Relaxed structures from a DFT study of P on Ta's site in LiTaO3 (R3c)

They can include metastable forms and reference structures, such as a clean host or a free molecule. Learned potentials proposed many of the starting structures, and made any amorphous part.

A periodic cell (Li16O48PTa15), relaxed in r2SCAN with forces of up to 0.48 eV/Å left:
80
Lattice="5.1374 -8.8982 0 -5.1374 -8.8982 0 -5.1374 -2.9661 -9.201" pbc="T T T"
Li -5.132 -11.838 -9.172
Li -7.678 -7.429 -9.17
Li -2.587 -7.431 -9.174
Li 0.001 -11.861 -9.084
Ta -5.139 -14.829 -8.47
Ta -7.768 -10.416 -8.445
Ta -2.51 -10.418 -8.447
Ta -5.134 -5.862 -8.448
O -1.93 -8.83 -7.55
O -4.151 -16.159 -7.499
O -1.654 -15.055 -7.544
O -6.781 -15.011 -7.501
O -4.467 -13.307 -7.505
O -6.683 -11.703 -7.538
O -4.176 -10.602 -7.508
O -7.088 -8.873 -7.512
O -4.136 -7.217 -7.51
O -4.215 -19.671 -7.37
O -1.397 -11.61 -7.376
O -4.648 -4.311 -7.378
Li -5.135 -8.897 -6.881
Li -2.462 -13.312 -6.837
Li -0.014 -8.991 -6.84
Li -2.65 -4.386 -6.835
Ta -2.559 -16.318 -6.194
Ta -5.138 -11.861 -6.192
P 0 -11.866 -6.178
Ta -2.575 -7.424 -6.193
O -0.933 -12.978 -5.34
O -0.496 -10.503 -5.333
O -3.711 -3.215 -5.333
O -3.548 -17.632 -5.206
O -3.151 -14.747 -5.25
O -6.192 -13.158 -5.244
O -3.509 -12.049 -5.196
O -5.785 -10.326 -5.234
O -3.569 -8.748 -5.231
O -0.921 -7.688 -5.245
O -6.05 -7.614 -5.226
O -3.215 -5.903 -5.211
Li -0.012 -14.757 -4.657
Li 2.518 -10.43 -4.654
Li -2.504 -10.4 -4.643
Li 0.005 -5.933 -4.556
Ta -2.531 -13.309 -3.924
Ta 0.012 -8.951 -3.925
Ta -5.14 -8.898 -3.874
Ta -2.619 -4.438 -3.923
O -1.513 -14.649 -2.986
O -1.656 -9.155 -2.986
O -1.959 -2.883 -2.994
O -1.643 -17.98 -2.902
O -4.151 -13.579 -2.926
O 0.927 -13.549 -2.893
O -1.913 -11.817 -2.898
O -4.149 -10.227 -2.902
O 1.002 -10.223 -2.894
O -4.47 -7.378 -2.905
O 0.596 -7.41 -2.932
O -1.574 -5.709 -2.929
Li 0.003 -11.864 -2.256
Li -2.539 -7.411 -2.279
Li 2.55 -7.393 -2.277
Li -0.006 -2.988 -2.285
Ta -0.007 -14.834 -1.589
Ta -2.561 -10.377 -1.591
Ta 2.573 -10.395 -1.59
Ta 0 -5.936 -1.566
O -1.005 -16.164 -0.617
O -0.651 -13.3 -0.622
O -3.555 -11.656 -0.555
O 1.578 -11.715 -0.62
O -0.916 -10.573 -0.615
O 1.967 -8.888 -0.556
O -3.214 -8.842 -0.617
O -1.046 -7.227 -0.614
O 1.643 -6.194 -0.614
O -0.596 -4.385 -0.613
O -0.909 -1.69 -0.616
O -3.541 -6.151 -0.547

A periodic cell (Li16O48PTa15, charge +2), relaxed in r2SCAN with forces of up to 0.32 eV/Å left:
80
Lattice="5.1374 -8.8982 0 -5.1374 -8.8982 0 -5.1374 -2.9661 -9.201" pbc="T T T"
Li -2.703 -16.349 -9.127
Li -5.116 -11.911 -9.137
Li -2.534 -7.418 -9.137
Li -0.153 -11.889 -9.027
Ta -5.146 -14.82 -8.48
Ta -7.669 -10.419 -8.494
Ta -2.607 -10.381 -8.499
Ta -5.223 -6.073 -8.541
O -1.665 -11.707 -7.764
O -4.132 -16.124 -7.484
O -6.78 -15.056 -7.505
O -4.498 -13.283 -7.527
O -6.717 -11.714 -7.47
O -4.272 -10.576 -7.524
O -7.135 -8.881 -7.487
O -1.938 -8.825 -7.545
O -4.179 -7.301 -7.494
O -1.64 -15.007 -7.443
O -4.469 -4.473 -7.425
O -4.256 -19.604 -7.293
Li -2.479 -13.228 -6.979
Li -5.205 -17.692 -6.925
Li -5.174 -8.933 -6.815
Li -2.49 -4.512 -6.833
O -0.134 -12.926 -6.25
Ta -5.1 -11.861 -6.187
Ta -2.605 -7.45 -6.204
Ta -2.571 -16.307 -6.148
P 0.515 -11.446 -5.979
O -3.159 -5.847 -5.253
O -3.586 -17.63 -5.178
O -3.177 -14.751 -5.166
O -6.119 -13.176 -5.198
O -3.386 -12.119 -5.248
O -0.501 -10.628 -5.2
O -5.724 -10.343 -5.197
O -3.557 -8.755 -5.186
O -0.936 -7.755 -5.24
O -6.061 -7.637 -5.208
O -3.36 -2.913 -5.218
Li -5.218 -14.898 -4.781
Li -2.506 -10.438 -4.606
Li -5.031 -6.007 -4.526
Li -7.57 -10.281 -4.437
Ta -5.12 -8.904 -3.859
Ta -2.799 -13.339 -3.764
Ta 0.023 -8.871 -3.833
Ta -2.529 -4.468 -3.845
O -1.56 -14.585 -3.019
O 0.902 -13.531 -2.996
O -1.642 -18.03 -2.923
O -1.972 -11.843 -2.904
O -4.143 -10.223 -2.872
O 0.989 -10.228 -2.903
O -1.648 -9.152 -2.926
O -4.491 -7.336 -2.944
O 0.614 -7.34 -2.907
O -1.619 -5.808 -2.887
O -1.937 -2.925 -2.898
O -4.373 -13.462 -2.826
Li -2.619 -7.455 -2.375
Li -2.525 -16.315 -2.258
Li -0.026 -11.87 -2.274
Li -0.098 -2.833 -2.255
Ta -0.026 -14.812 -1.601
Ta 2.527 -10.365 -1.552
Ta -2.592 -10.38 -1.548
Ta -0.052 -5.977 -1.531
O -1.096 -16.094 -0.727
O 1.843 -8.802 -0.711
O 1.593 -6.048 -0.672
O -0.633 -13.273 -0.639
O 1.552 -11.705 -0.6
O -0.95 -10.579 -0.596
O -1.037 -7.314 -0.564
O -0.949 -1.738 -0.598
O -3.607 -11.682 -0.524
O -3.265 -8.873 -0.548
O -3.576 -6.192 -0.533
O -0.776 -4.481 -0.541

A periodic cell (Li16O48PTa15, charge +4), relaxed in r2SCAN with forces of up to 0.48 eV/Å left:
80
Lattice="5.1374 -8.8982 0 -5.1374 -8.8982 0 -5.1374 -2.9661 -9.201" pbc="T T T"
Li -2.673 -16.321 -9.101
Li -5.09 -11.928 -9.106
Li -2.593 -7.303 -9.087
Ta -2.655 -10.267 -8.586
Ta -5.185 -14.828 -8.529
Ta -7.67 -10.418 -8.525
Ta -5.209 -5.954 -8.506
O -1.545 -11.779 -7.662
O -4.405 -19.549 -7.564
O -4.597 -13.299 -7.473
O -4.219 -10.619 -7.501
O -7.16 -8.865 -7.481
O -1.909 -8.933 -7.45
O -4.127 -7.162 -7.466
O -4.149 -16.061 -7.433
O -6.751 -15.068 -7.414
O -1.645 -14.986 -7.434
O -6.817 -11.697 -7.409
O -4.628 -4.255 -7.317
P -0.139 -11.804 -7.116
Li -2.722 -13.365 -7.002
Li -5.125 -17.676 -6.916
Li -5.159 -8.883 -6.879
Li -2.64 -4.458 -6.707
Ta -2.555 -16.319 -6.169
Ta -5.162 -11.83 -6.18
Ta -2.595 -7.447 -6.147
Li -5.157 -14.842 -5.621
O -0.49 -11.479 -5.565
O -3.628 -17.631 -5.192
O -3.17 -14.726 -5.194
O -6.139 -13.184 -5.162
O -3.477 -12.11 -5.214
O -5.834 -10.336 -5.197
O -3.592 -8.786 -5.207
O -0.9 -7.753 -5.205
O -6.063 -7.608 -5.193
O -3.142 -5.941 -5.109
O -3.445 -3.219 -5.061
O 0.318 -12.336 -4.684
Li -2.648 -10.426 -4.492
Li 2.508 -10.353 -4.532
Li -5.029 -6.013 -4.434
Ta -5.163 -8.913 -3.914
Ta -2.843 -13.36 -3.763
Ta -2.401 -4.549 -3.757
Ta 0.121 -8.669 -3.737
O -1.524 -14.529 -3.019
O -1.977 -11.811 -2.973
O 1.025 -10.192 -2.955
O -1.571 -9.157 -2.975
O -1.617 -18.038 -2.851
O -4.137 -10.172 -2.866
O -4.575 -7.395 -2.859
O 1.037 -13.611 -2.835
O -1.566 -5.937 -2.755
O -1.889 -2.984 -2.804
O -4.344 -13.445 -2.724
O 0.793 -7.296 -2.729
Li 0.001 -11.866 -2.576
Li -2.672 -7.539 -2.378
Li -2.384 -16.287 -2.345
Li -0.042 -2.804 -2.213
Ta -0.005 -14.764 -1.565
Ta -2.536 -10.405 -1.595
Ta 2.515 -10.396 -1.559
Ta -0.071 -5.919 -1.486
Li -5.162 -8.856 -1.034
O -1.107 -16.111 -0.71
O -3.175 -8.806 -0.685
O -0.721 -13.284 -0.585
O 1.553 -11.715 -0.568
O -0.92 -10.556 -0.598
O 1.903 -8.861 -0.576
O -0.932 -1.684 -0.588
O -3.592 -11.617 -0.529
O -0.953 -7.283 -0.457
O -3.567 -6.145 -0.511
O 1.608 -6.008 -0.505
O -0.715 -4.42 -0.461

A periodic cell (Li16O48PTa15, charge -2), relaxed in r2SCAN with forces of up to 0.20 eV/Å left:
80
Lattice="5.1374 -8.8982 0 -5.1374 -8.8982 0 -5.1374 -2.9661 -9.201" pbc="T T T"
Ta -5.134 -14.825 -8.506
Li 0.002 -11.851 -8.459
Ta -2.581 -10.418 -8.497
Ta -7.729 -10.343 -8.498
Ta -5.086 -5.917 -8.502
O -4.193 -19.211 -7.689
O -1.8 -11.811 -7.677
O -4.268 -4.547 -7.677
O -4.281 -10.554 -7.559
O -6.994 -8.799 -7.558
O -4.117 -7.324 -7.556
O -4.117 -16.127 -7.525
O -6.766 -15.051 -7.524
O -1.613 -15.018 -7.509
O -4.508 -13.293 -7.53
O -6.727 -11.681 -7.505
O -1.917 -8.874 -7.513
Li -2.508 -13.35 -6.869
Li -5.13 -8.89 -6.921
Li -0.026 -8.92 -6.872
Li -2.58 -4.392 -6.861
Ta -2.538 -16.314 -6.229
Ta -5.141 -11.84 -6.226
Ta -2.581 -7.432 -6.226
P 0.007 -11.86 -5.77
O -3.14 -14.746 -5.262
O -6.191 -13.143 -5.261
O -0.923 -7.687 -5.257
O -3.558 -17.628 -5.24
O -3.494 -12.059 -5.236
O -5.787 -10.32 -5.226
O -3.564 -8.75 -5.224
O -6.043 -7.607 -5.221
O -3.207 -5.888 -5.243
O -0.861 -13.076 -5.064
O -0.61 -10.505 -5.055
O -3.642 -3.104 -5.064
Li 0.019 -14.802 -4.563
Li -2.549 -10.397 -4.563
Li 2.553 -10.375 -4.566
Li -0.001 -5.922 -4.549
Ta -2.551 -13.326 -3.891
Ta -5.135 -8.893 -3.901
Ta 0.014 -8.913 -3.896
Ta -2.589 -4.443 -3.891
O -4.22 -13.552 -2.987
O 0.656 -7.362 -2.984
O -1.545 -5.772 -2.996
O -1.639 -17.995 -2.936
O -1.557 -14.661 -2.924
O 0.933 -13.565 -2.907
O -1.933 -11.805 -2.911
O -4.131 -10.214 -2.936
O 1.024 -10.205 -2.908
O -1.639 -9.099 -2.922
O -4.484 -7.363 -2.941
O -1.917 -2.915 -2.928
Li 0.006 -11.857 -2.314
Li -2.533 -7.383 -2.25
Li 0.014 -2.99 -2.255
Li 2.542 -7.396 -2.246
Ta 0.012 -14.863 -1.573
Ta -2.591 -10.365 -1.581
Ta 2.595 -10.36 -1.579
Ta 0.006 -5.931 -1.604
O -3.566 -11.773 -0.727
O 1.868 -8.809 -0.728
O -0.98 -7.265 -0.7
O -3.417 -6.093 -0.73
O 1.659 -6.108 -0.699
O -0.664 -4.412 -0.692
O -1.01 -16.14 -0.623
O -0.625 -13.306 -0.623
O 1.574 -11.685 -0.622
O -0.932 -10.588 -0.618
O -3.186 -8.84 -0.624
O -0.921 -1.705 -0.623
Li -2.564 -13.376 -0.021
Li -0.023 -8.871 -0.027
Li -2.529 -4.425 -0.019

A periodic cell (Li16O48PTa15, charge -1, atomic moments summing to 0.7 μB), relaxed in r2SCAN with forces of up to 0.32 eV/Å left:
80
Lattice="5.1374 -8.8982 0 -5.1374 -8.8982 0 -5.1374 -2.9661 -9.201" pbc="T T T"
Li -7.675 -7.395 -9.198
Li 0 -11.855 -8.698
Ta -5.136 -14.825 -8.487
Ta -7.75 -10.373 -8.478
Ta -2.551 -10.424 -8.478
Ta -5.099 -5.886 -8.478
O -4.197 -19.343 -7.614
O -1.683 -11.749 -7.608
O -4.378 -4.476 -7.611
O -4.13 -16.138 -7.517
O -6.771 -15.032 -7.52
O -1.631 -15.028 -7.52
O -4.49 -13.296 -7.525
O -6.708 -11.692 -7.513
O -4.25 -10.567 -7.545
O -1.919 -8.852 -7.524
O -7.023 -8.817 -7.546
O -4.123 -7.291 -7.542
Li -2.495 -13.324 -6.882
Li -5.132 -8.892 -6.916
Li -0.009 -8.95 -6.886
Li -2.612 -4.399 -6.878
Ta -2.539 -16.314 -6.228
Ta -5.142 -11.842 -6.228
Ta -2.581 -7.431 -6.228
P 0.006 -11.862 -5.688
O -3.135 -14.742 -5.252
O -3.564 -17.629 -5.239
O -6.192 -13.142 -5.248
O -0.854 -13.053 -5.166
O -3.488 -12.065 -5.234
O -0.594 -10.52 -5.162
O -5.777 -10.322 -5.23
O -3.564 -8.74 -5.225
O -0.922 -7.691 -5.248
O -6.047 -7.612 -5.224
O -3.2 -5.877 -5.242
O -3.67 -3.11 -5.164
Li 0.018 -14.811 -4.58
Li -2.556 -10.392 -4.579
Li 2.56 -10.374 -4.582
Li 0.003 -5.924 -4.585
Ta -2.607 -13.332 -3.882
Ta -5.136 -8.893 -3.892
Ta 0.039 -8.865 -3.884
Ta -2.557 -4.489 -3.88
O -1.546 -14.638 -2.955
O -4.23 -13.544 -2.968
O -1.627 -9.123 -2.96
O 0.666 -7.35 -2.967
O -1.553 -5.786 -2.966
O -1.945 -2.91 -2.963
O -1.642 -17.993 -2.936
O 0.934 -13.549 -2.925
O -1.92 -11.814 -2.929
O -4.131 -10.216 -2.933
O 1.007 -10.21 -2.923
O -4.482 -7.359 -2.941
Li 0.006 -11.86 -2.262
Li -2.546 -7.424 -2.244
Li 2.577 -7.389 -2.241
Li -0.013 -2.964 -2.247
Ta 0.011 -14.849 -1.584
Ta -2.582 -10.376 -1.587
Ta 2.584 -10.364 -1.586
Ta 0.007 -5.928 -1.556
O -3.563 -11.742 -0.683
O 1.896 -8.825 -0.686
O -0.979 -7.269 -0.678
O -3.447 -6.109 -0.682
O 1.663 -6.109 -0.678
O -0.663 -4.402 -0.675
O -1.007 -16.134 -0.637
O -0.624 -13.297 -0.63
O 1.572 -11.69 -0.627
O -0.924 -10.589 -0.626
O -3.179 -8.841 -0.642
O -0.925 -1.705 -0.638
Li -0.014 -8.881 -0.003
Li 2.579 -4.47 0.001

A periodic cell (Li16O48PTa15, charge +1, atomic moments summing to 0.9 μB), relaxed in r2SCAN with forces of up to 0.37 eV/Å left:
80
Lattice="5.1374 -8.8982 0 -5.1374 -8.8982 0 -5.1374 -2.9661 -9.201" pbc="T T T"
Li -5.119 -11.881 -9.153
Li -7.681 -7.414 -9.16
Li -2.584 -7.404 -9.153
Ta -5.148 -14.839 -8.473
Ta -2.519 -10.389 -8.461
Ta -5.123 -5.848 -8.451
Ta -7.757 -10.418 -8.448
O -1.651 -15.048 -7.552
O -4.145 -16.139 -7.486
O -6.789 -15.015 -7.507
O -4.487 -13.305 -7.503
O -6.703 -11.704 -7.504
O -4.166 -10.613 -7.5
O -7.091 -8.875 -7.506
O -1.932 -8.827 -7.54
O -4.134 -7.211 -7.506
O -4.635 -4.284 -7.474
O -4.246 -19.64 -7.36
O -1.396 -11.617 -7.369
Li -2.539 -13.352 -6.889
Li -5.129 -8.892 -6.86
Li -2.673 -4.422 -6.86
Li -0.018 -8.912 -6.839
P -0.056 -11.724 -6.296
Ta -2.538 -16.32 -6.199
Ta -5.143 -11.861 -6.19
Ta -2.581 -7.414 -6.195
O -0.798 -12.899 -5.369
O 1.282 -12.097 -5.372
O -0.545 -10.419 -5.387
O -3.088 -14.708 -5.254
O -3.544 -17.599 -5.195
O -6.213 -13.148 -5.222
O -3.487 -12.077 -5.207
O -5.77 -10.328 -5.232
O -3.564 -8.74 -5.226
O -0.925 -7.653 -5.24
O -6.036 -7.616 -5.228
O -3.213 -5.874 -5.215
Li -2.498 -10.4 -4.677
Li -5.112 -14.869 -4.598
Li -0.003 -14.781 -4.646
Li 2.584 -10.335 -4.521
Ta -2.61 -13.311 -3.859
Ta -5.125 -8.902 -3.87
Ta 0.002 -8.941 -3.936
Ta -2.564 -4.522 -3.855
O -1.523 -14.635 -2.98
O -1.653 -9.144 -2.978
O -1.98 -2.903 -3
O -1.649 -18.005 -2.929
O -4.195 -13.571 -2.902
O 0.93 -13.554 -2.897
O -1.907 -11.812 -2.91
O -4.148 -10.227 -2.896
O 0.997 -10.217 -2.913
O -4.48 -7.377 -2.899
O 0.598 -7.397 -2.926
O -1.581 -5.772 -2.884
Li -2.572 -16.312 -2.338
Li 0.007 -11.865 -2.288
Li -2.57 -7.468 -2.274
Li -0.036 -2.956 -2.235
Ta -0.005 -14.827 -1.581
Ta -2.555 -10.391 -1.593
Ta 2.551 -10.397 -1.587
Ta 0.002 -5.966 -1.52
O -0.917 -1.715 -0.656
O -1.002 -16.166 -0.619
O -0.653 -13.305 -0.614
O -3.558 -11.67 -0.578
O 1.569 -11.716 -0.62
O -0.915 -10.578 -0.615
O 1.97 -8.887 -0.552
O -3.204 -8.844 -0.615
O -1.032 -7.255 -0.566
O 1.658 -6.182 -0.591
O -0.606 -4.412 -0.614
O -3.537 -6.157 -0.542
Li 0.001 -0.033 -0.007

A periodic cell (Li16O48PTa15, charge +3, atomic moments summing to 0.9 μB), relaxed in r2SCAN with forces of up to 0.45 eV/Å left:
80
Lattice="5.1374 -8.8982 0 -5.1374 -8.8982 0 -5.1374 -2.9661 -9.201" pbc="T T T"
Li -0.144 -11.897 -9.169
Li -2.684 -16.355 -9.1
Li -7.673 -16.233 -9.141
Li -5.112 -11.932 -9.111
Ta -5.14 -14.825 -8.475
Ta -7.659 -10.413 -8.491
Ta -2.674 -10.251 -8.529
Ta -5.2 -6.069 -8.532
O -1.812 -11.907 -7.978
O -4.116 -16.109 -7.469
O -6.769 -15.081 -7.49
O -4.522 -13.275 -7.516
O -6.717 -11.7 -7.464
O -4.264 -10.545 -7.512
O -7.12 -8.874 -7.486
O -1.887 -8.906 -7.468
O -4.126 -7.304 -7.513
O -4.505 -4.42 -7.451
O -1.613 -15.022 -7.445
O -4.263 -19.555 -7.297
Li -2.583 -13.342 -6.961
Li -5.153 -17.668 -6.883
Li -7.633 -13.39 -6.842
Li -5.171 -8.91 -6.785
O -0.235 -12.784 -6.379
Ta -5.107 -11.854 -6.173
Ta -2.603 -7.428 -6.165
Ta -2.545 -16.312 -6.144
P 0.51 -11.397 -5.998
O -3.578 -17.619 -5.175
O -3.145 -14.729 -5.182
O -6.131 -13.173 -5.2
O -3.391 -12.112 -5.246
O -0.498 -10.589 -5.209
O -5.727 -10.34 -5.185
O -3.552 -8.744 -5.176
O -0.928 -7.717 -5.211
O -6.045 -7.641 -5.198
O -3.19 -5.842 -5.238
O -3.397 -2.938 -5.239
Li -5.165 -14.877 -4.887
Li -2.514 -10.428 -4.561
Li -5.055 -6.05 -4.458
Li -7.577 -10.282 -4.445
Ta -2.545 -4.471 -3.854
Ta -5.116 -8.911 -3.843
Ta 0.038 -8.862 -3.821
Ta -2.792 -13.336 -3.748
O -1.546 -14.58 -3.01
O 0.909 -13.523 -2.975
O -1.629 -18.028 -2.9
O -1.958 -11.829 -2.915
O -4.122 -10.221 -2.871
O 1.009 -10.209 -2.876
O -1.63 -9.139 -2.919
O 0.652 -7.352 -2.874
O -4.501 -7.331 -2.926
O -1.627 -5.802 -2.874
O -1.941 -2.92 -2.917
O -4.354 -13.47 -2.809
Li -2.48 -16.316 -2.298
Li -0.032 -11.858 -2.279
Li -2.637 -7.47 -2.328
Li -0.076 -2.838 -2.271
Ta -0.014 -14.804 -1.58
Ta 2.56 -10.415 -1.558
Ta -0.08 -5.979 -1.574
Ta -2.575 -10.377 -1.543
O -1.089 -16.077 -0.692
O -0.904 -1.788 -0.653
O -0.64 -13.267 -0.625
O 1.573 -11.719 -0.585
O -0.928 -10.579 -0.596
O -3.245 -8.855 -0.564
O 1.911 -8.835 -0.621
O -1.019 -7.307 -0.565
O 1.596 -6.062 -0.638
O -3.576 -11.67 -0.511
O -3.556 -6.176 -0.535
O -0.744 -4.493 -0.536

A periodic cell (Li16O48PTa15, charge +4), relaxed in r2SCAN with forces of up to 0.38 eV/Å left:
80
Lattice="5.1374 -8.8982 0 -5.1374 -8.8982 0 -5.1374 -2.9661 -9.201" pbc="T T T"
Li -2.708 -16.365 -9.144
Li -5.028 -11.91 -9.06
Li -2.492 -7.396 -9.04
Ta -5.133 -14.83 -8.492
Ta -7.549 -10.362 -8.527
Ta -2.557 -10.34 -8.479
Ta -5.304 -6.152 -8.522
O -3.874 -4.764 -8.382
O -4.205 -19.581 -7.515
O -6.749 -15.086 -7.476
O -4.164 -10.636 -7.478
O -1.929 -8.864 -7.465
O -7.027 -8.798 -7.511
O -4.165 -7.301 -7.486
O -4.109 -16.099 -7.45
O -1.642 -14.945 -7.406
O -4.547 -13.328 -7.423
O -6.722 -11.676 -7.444
O -1.509 -11.729 -7.284
Li -5.133 -17.745 -6.914
Li -7.668 -13.374 -6.947
Li -2.684 -13.391 -6.842
Li -5.102 -8.931 -6.781
O 0.894 -11.769 -6.494
Ta -2.601 -7.4 -6.161
Ta -2.528 -16.331 -6.146
Ta -5.152 -11.83 -6.132
P -0.648 -11.699 -6.008
Li -5.114 -14.805 -5.427
O -3.222 -5.766 -5.254
O -3.581 -17.679 -5.24
O -3.149 -14.748 -5.182
O -6.223 -13.148 -5.185
O -0.872 -12.957 -5.195
O -0.817 -10.404 -5.246
O -5.761 -10.298 -5.183
O -3.582 -8.698 -5.168
O -0.924 -7.634 -5.208
O -3.509 -12.083 -5.144
O -6.062 -7.595 -5.146
Li 0.011 -14.745 -4.549
Li -2.706 -10.333 -4.524
Li -2.468 -19.176 -4.422
Ta 0.091 -8.835 -3.901
Ta -2.65 -13.352 -3.801
Ta -5.123 -8.866 -3.823
Ta -2.455 -4.655 -3.746
O 0.994 -10.231 -2.954
O -1.599 -9.061 -2.957
O -2.006 -2.945 -3.008
O -1.642 -18.044 -2.891
O -1.552 -14.634 -2.9
O 0.962 -13.584 -2.905
O -4.093 -10.184 -2.868
O 0.757 -7.411 -2.855
O -4.49 -7.344 -2.865
O -4.224 -13.491 -2.782
O -1.956 -11.825 -2.82
O -1.556 -5.921 -2.783
Li -5.212 -11.749 -2.412
Li -2.436 -16.354 -2.279
Li 0.032 -11.911 -2.311
Li -2.635 -7.476 -2.266
Ta -2.406 -10.249 -1.666
Ta 2.55 -10.415 -1.564
Ta 0.111 -6.013 -1.593
Ta -0.008 -14.831 -1.54
O -3.091 -8.734 -0.706
O -0.931 -1.813 -0.651
O -0.985 -16.187 -0.57
O -0.653 -13.297 -0.589
O 1.563 -11.743 -0.608
O -0.864 -10.538 -0.589
O -0.681 -4.504 -0.6
O 1.997 -8.902 -0.523
O -0.864 -7.287 -0.527
O -3.537 -6.154 -0.483
O 1.703 -6.13 -0.543
O -3.487 -11.539 -0.374
Li -5 -8.988 -0.115

A periodic cell (Li16O48PTa15, charge +3, atomic moments summing to 0.9 μB), relaxed in r2SCAN with forces of up to 0.35 eV/Å left:
80
Lattice="5.1374 -8.8982 0 -5.1374 -8.8982 0 -5.1374 -2.9661 -9.201" pbc="T T T"
Li -2.652 -16.347 -9.093
Li -5.107 -11.966 -9.078
Li -2.589 -7.37 -9.067
Ta -7.668 -10.423 -8.488
Ta -2.616 -10.313 -8.508
Ta -5.199 -6.038 -8.537
Ta -5.181 -14.871 -8.424
O -4.321 -19.596 -7.456
O -4.557 -13.318 -7.461
O -7.141 -8.883 -7.46
O -1.936 -8.876 -7.477
O -4.15 -7.232 -7.47
O -4.502 -4.306 -7.548
O -4.15 -16.134 -7.417
O -6.816 -15.061 -7.449
O -1.632 -15.004 -7.45
O -6.738 -11.711 -7.443
O -4.171 -10.648 -7.442
O -1.45 -11.794 -7.333
P 0.027 -11.92 -7.007
Li -2.685 -13.402 -6.912
Li -5.151 -8.914 -6.821
Li -0.033 -8.923 -6.758
Li -2.585 -4.478 -6.776
Ta -2.564 -16.321 -6.135
Ta -5.157 -11.889 -6.138
Ta -2.606 -7.439 -6.13
O 0.187 -12.082 -5.391
O -3.088 -14.684 -5.177
O -3.484 -12.122 -5.164
O -5.818 -10.359 -5.18
O -0.799 -10.029 -5.236
O -3.597 -8.773 -5.176
O -6.048 -7.631 -5.183
O -3.245 -5.91 -5.153
O -3.486 -3.187 -5.239
O -3.562 -17.557 -5.096
O -6.195 -13.187 -5.148
O -0.958 -7.617 -5.14
Li -5.138 -14.87 -4.804
Li -2.578 -10.434 -4.602
Li 2.521 -10.355 -4.514
Li -5.074 -6.09 -4.384
Ta -5.167 -8.944 -3.881
Ta -0.023 -8.881 -3.794
Ta -2.581 -4.522 -3.79
Ta -2.786 -13.337 -3.71
O -1.587 -14.606 -2.92
O 0.87 -13.581 -2.897
O -1.936 -11.8 -2.942
O 0.969 -10.239 -2.894
O -1.984 -2.956 -2.88
O -1.642 -18.047 -2.841
O -4.34 -13.478 -2.763
O -4.166 -10.192 -2.816
O -1.632 -9.063 -2.782
O -4.575 -7.4 -2.846
O 0.669 -7.296 -2.846
O -1.634 -5.834 -2.782
Li -2.524 -16.336 -2.386
Li -0.037 -11.886 -2.272
Li -2.685 -7.486 -2.283
Li -0.095 -2.865 -2.241
Ta -0.034 -14.817 -1.521
Ta -2.55 -10.403 -1.542
Ta 2.503 -10.431 -1.529
Ta -0.063 -6.014 -1.547
Li -5.169 -8.937 -0.974
O -1.044 -16.18 -0.6
O -0.697 -13.317 -0.555
O 1.529 -11.75 -0.56
O -3.588 -11.703 -0.558
O -0.93 -10.615 -0.562
O -3.223 -8.856 -0.583
O -0.946 -1.746 -0.624
O 1.935 -8.905 -0.507
O -0.988 -7.31 -0.494
O -3.544 -6.17 -0.536
O 1.599 -6.136 -0.509
O -0.703 -4.464 -0.515

A periodic cell (Li16O48PTa15, charge +2), relaxed in r2SCAN with forces of up to 0.48 eV/Å left:
80
Lattice="5.1374 -8.8982 0 -5.1374 -8.8982 0 -5.1374 -2.9661 -9.201" pbc="T T T"
Li -2.667 -16.318 -9.191
Li -7.67 -16.12 -9.164
Li -5.159 -11.888 -9.128
Ta -2.711 -10.139 -8.734
Ta -5.241 -6.033 -8.58
Ta -5.132 -14.828 -8.469
Ta -7.717 -10.342 -8.448
O -4.558 -4.297 -7.641
O -4.107 -19.245 -7.543
O -4.116 -16.136 -7.503
O -6.786 -15.036 -7.511
O -1.642 -14.967 -7.478
O -4.475 -13.317 -7.492
O -6.649 -11.678 -7.511
O -4.113 -10.617 -7.522
O -1.944 -8.877 -7.521
O -6.962 -8.769 -7.542
O -4.151 -7.223 -7.54
O -0.472 -12.281 -7.132
Li -7.736 -13.244 -6.879
Li -0.037 -8.934 -6.933
Li -2.63 -13.446 -6.75
Li -5.113 -8.913 -6.834
Ta -2.544 -16.354 -6.208
Ta -5.119 -11.86 -6.207
Ta -2.597 -7.42 -6.212
P -0.085 -11.967 -5.575
O -0.933 -7.708 -5.256
O -3.73 -3.164 -5.289
O -3.573 -17.632 -5.192
O -3.132 -14.775 -5.192
O -6.204 -13.138 -5.229
O -3.432 -12.117 -5.245
O -0.667 -10.605 -5.246
O -5.75 -10.329 -5.237
O -3.591 -8.726 -5.23
O -6.078 -7.617 -5.17
O -3.227 -5.874 -5.24
O -0.828 -13.127 -4.933
Li -5.127 -14.826 -4.807
Li -7.702 -10.384 -4.632
Li -2.62 -10.396 -4.564
Li -5.127 -5.996 -4.495
Ta -5.133 -8.915 -3.882
Ta 0.001 -8.871 -3.88
Ta -2.609 -4.483 -3.888
Ta -2.633 -13.348 -3.802
O -1.654 -9.128 -2.969
O -1.996 -2.915 -2.982
O -1.662 -18.037 -2.947
Li -2.54 -16.334 -2.872
O -1.608 -14.668 -2.853
O 0.92 -13.569 -2.892
O -4.294 -13.503 -2.927
O -4.128 -10.217 -2.911
O 0.963 -10.209 -2.905
O -4.536 -7.365 -2.907
O 0.643 -7.357 -2.943
O -1.63 -5.814 -2.944
O -1.964 -11.828 -2.846
Li -5.201 -11.787 -2.375
Li -0.026 -11.879 -2.187
Li -2.655 -7.464 -2.234
Ta -0.132 -5.94 -1.677
Ta -2.56 -10.355 -1.564
Ta 2.537 -10.369 -1.593
Ta 0.005 -14.846 -1.546
O -0.895 -7.268 -0.651
O -3.44 -6.119 -0.681
O -0.743 -4.403 -0.656
O -0.949 -1.699 -0.651
O -0.635 -13.306 -0.597
O 1.549 -11.696 -0.626
O -0.922 -10.587 -0.599
O -3.16 -8.79 -0.643
O 1.967 -8.84 -0.555
O 1.606 -5.935 -0.641
O -0.968 -16.176 -0.5
O -3.6 -11.618 -0.538
Li -5.039 -8.897 -0.016
